First-principles data

According to r²SCAN, Ge3Te2Se [P-3m1] has a calculated band gap of 0.22 eV.
According to HSE, Ba5Nb4O15 [P-3m1] has a calculated least direct gap of 4.17 eV. In the lab, Ba5Nb4O15 (P-3m1) shows a smallest direct gap of 3.9 eV (powder, diffuse reflectance).
According to r²SCAN, GePt5 [C2/m] has a density of 18.93 g/cm³, an energy above competing phases of 16 meV/atom, a cohesive energy of 5.58 eV/atom and a states at Fermi level of 0.67 per eV per atom.
According to r²SCAN, a neutral Se monovacancy in AlAsCdSe [R3m] (Se-rich) has a formation energy of 2.69 eV.
According to r²SCAN, Y5Ge4 [Cmce] has a shear modulus of 30 GPa and a Young's modulus of 80 GPa.
At the RPBE level, an AlSn3Zr5(10-10) slab [P63/mcm] shows an adsorption energy of CO by RPBE of -1.996 eV.
At the r²SCAN level, Gd2Ni2Zn [P4/mbm] shows a density of 8.68 g/cm³, an energy above competing phases of 51 meV/atom, a cohesive energy of 4.09 eV/atom and a states at Fermi level of 0.63 per eV per atom.
At the PBE0 level, Ag7Au8F32Sr [I422] shows a formation energy of -1.33 eV/atom.
According to r2SCAN+rVV10, NbNiTe5 [Cmcm] has a density of 7.04 g/cm³, an energy above competing phases of -17 meV/atom, a cohesive energy of 3.83 eV/atom and a states at Fermi level of 0.27 per eV per atom.
At the the study of doping limits (r2SCAN, against HSE06's band edges) level, orthorhombic-I ZrO2 [Pbca] shows a p-type doping limit above the valence-band top of 1.18 eV.
According to r²SCAN, AgGa2Lu [Cmcm] has a formation energy of -0.44 eV/atom.
At the r²SCAN level, Cr7Ho8MoO32 [I222] shows a density of 6.05 g/cm³ and an energy above competing phases of 10 meV/atom.
At the r2SCAN+rVV10 level, the (100) surface of MgCdSi2As4 [I-4] shows a surface energy of 1.05 J/m2.
At the r²SCAN level, AgGaTe2 [I-42d] shows a magnetic moment of 0.00 μB/atom.
According to r²SCAN, a B4Pt6Sr(20-21) slab [P-3m1] has a work function of 4.59 eV.
According to r²SCAN, Mg2CrN3 [Cmc21] has a volume of 11.7 Å³/atom.